DFT results

C6H8MnO4 [C2/c] by r2SCAN+rVV10 (remark: without LO-TO splitting) → top zone-centre optical mode 3102 cm^-1
spinel Cr2MgO4 by PBEsol+U (remark: without LO-TO splitting) → top zone-centre optical mode 661 cm^-1; vs lab value: highest zone-centre phonon 684 cm⁻¹ (single crystal, Raman)
tetragonal NH6PO4 by r2SCAN (remark: has imaginary modes; without LO-TO splitting) → top zone-centre optical mode 3294 cm^-1
RuSrO3 [P21/m] by r2SCAN (remark: without LO-TO splitting) → top zone-centre optical mode 781 cm^-1
beta-Ga2Se3 [Cc] by r2SCAN (remark: without LO-TO splitting) → top zone-centre optical mode 284 cm^-1
Sr3Al3NbSi2O14 [P321] by r2SCAN (remark: without LO-TO splitting) → top zone-centre optical mode 1000 cm^-1
Zr3Gd4O12 [P-1] by PBEsol (remark: without LO-TO splitting) → top zone-centre optical mode 699 cm^-1
LaF3 [P63/mmc] by r2SCAN (remark: without LO-TO splitting) → top zone-centre optical mode 451 cm^-1
Bi6WO12 [R-3] by r2SCAN+rVV10 (remark: without LO-TO splitting) → top zone-centre optical mode 814 cm^-1
Sn4MgTe5 [R-3m] by r2SCAN+rVV10 (remark: without LO-TO splitting) → top zone-centre optical mode 203 cm^-1
MnCo3MgO8 [C2] by r2SCAN+U (remark: without LO-TO splitting) → top zone-centre optical mode 655 cm^-1
IrRuZnBa3O9 [P-3m1] by r2SCAN (remark: has imaginary modes; without LO-TO splitting) → top zone-centre optical mode 756 cm^-1
FeSr2O3Br [P4/nmm] by r2SCAN+U+rVV10 (remark: without LO-TO splitting) → top zone-centre optical mode 646 cm^-1
BiMg3Sb [P3m1] by r2SCAN+rVV10 (remark: without LO-TO splitting) → top zone-centre optical mode 249 cm^-1
InBiSe2 [C2/m] by r2SCAN+rVV10 (remark: has imaginary modes; without LO-TO splitting) → top zone-centre optical mode 207 cm^-1
ScLaSi [I4/mmm] by r2SCAN (remark: without LO-TO splitting) → top zone-centre optical mode 256 cm^-1